Simulation summary

| formula | space group | case | functional | result | measured |
|---|---|---|---|---|---|
| Y2MoTe3O12 | Pnma | - | r2SCAN+D4 | volume 14 Å³/atom | volume 13.95 Å³/atom (298 K, diffraction) |
| Zr3Cu4Si2 | P-62m | - | DFT-r2SCAN | net magnetic moment 0.0 μB/atom | - |
| Hg2BeF6 | C2/c | - | r2SCAN+rVV10 | hole mass in the heaviest direction 26.59 mₑ; holes' distance to the next band at their edge 0.08 eV; electrons' least distance to the next band, among the states near their edge 2.49 eV; holes' least distance to the next band, among the states near their edge 0.00 eV; distance from the electrons' edge to the other spin's 0.00 eV; distance from the holes' edge to the other spin's 0.00 eV | - |
| Pr2MgNi2 | P4/mbm | - | DFT-r2SCAN | volume 22 Å³/atom | - |
| K2Pd4In3 | P-3m1 | - | r2SCAN+rVV10 | volume 27 Å³/atom | - |
| CuScO2, doped with 10^20.7 cm⁻³ Mg, grown at 1100 °C with anion share 1 and copper share 1 | - | - | VASP (PBEsol with hybrid band edges) | acceptor level 0.256 eV | - |
| ordered ThSn0.5Si1.5 | Imm2 | - | r2SCAN+rVV10 | net magnetic moment 0.0 μB/atom | - |
| NaAlGe2O6 | R3 | - | DFT-r2SCAN | volume 10 Å³/atom | - |
| OV⁰ in 3C-SiC with side Ge+Ge+Ge at (−2, −2, 0)% strain | - | - | r2SCAN with broken-symmetry determinants | zero-spin state above the triplet 0.23 eV | - |
| Hg5Ga2Te8 | P-4m2 | (001) surface | DFT-PBE | surface energy 0.0 J/m2 | - |
| barium monosilicide (BaSi) | I41/amd | - | DFT-PBE | formation energy -0.4 eV/atom | BaSi (Cmcm): formation enthalpy -0.519 eV per atom (give or take 0.03, by Knudsen effusion) |
| Ir/Co1/Ni3/Co1/Pd1/Zn1 at −1.6% strain | - | - | spin-polarised PBEsol | work function 4.55 eV | - |
| Ca2CuGaC6 | P-6m2 | - | DFT-r2SCAN | volume 14 Å³/atom | - |
| Li2BaIr3 | P6/mmm | - | DFT-PBE | formation energy -0.1 eV/atom | - |
| NbVIn2C(10-14) surface | R3m | - | PET-MAD (on structures that it relaxed, not DFT) | barrier to splitting gaseous H2 by a learned potential, which relaxed the structures 0.00 eV; barrier to splitting adsorbed H2 by a learned potential, which relaxed the structures 0.25 eV | - |
| CsCuH2S2 | P21/c | - | r2SCAN+rVV10 | net magnetic moment 0.0 μB/atom | - |
| CoSi2 in the type-B orientation on silicon with a substrate doping of 2 × 10²⁰ cm⁻³ | - | - | Our DFT code (PBE) | electron barrier 0.385 eV; work of separation 2.79 J/m²; Fermi level's depth in the slab's own bands 0.00 eV; log10 of the p-type contact resistivity -8.79 Ω cm² | - |
| aluminum oxide bromide (AlOBr) | Pmmn | - | HSE06+D3 | formation energy -2.3 eV/atom | - |
| KBaPt2(001) surface | Pmmn | - | DFT-PBE | surface energy 0.3 J/m2 | - |
| Ir(substrate)/Ni1/Co3/Cu1/Ag1 strained by −1.5% | - | - | DFT-PBEsol | strain energy of magnet and cap 2.43 J/m² | - |
| sodium hexachlorozirconate(IV) (Na2ZrCl6) | R-3 | - | r2SCAN+rVV10 | volume 26 Å³/atom | - |
| Cs3LuAs2 | Ibam | - | r2SCAN+rVV10 | density 4.89 g/cm³; energy above competing phases 2 meV/atom; cohesive energy 3.05 eV/atom | - |
| LuOs2BC | Cmcm | - | the learned potential PET-MAD, at its own relaxed structure and not DFT's | volume in a learned potential, at its own relaxed structure 13.01 Å³ per atom; formation energy in a learned potential, at its own relaxed structures -0.383 eV per atom; energy above rivals in a learned potential, at its own relaxed structures 22 meV per atom | - |
| ThSbTe | P4/nmm | - | r2SCAN+rVV10 | volume 30 Å³/atom | - |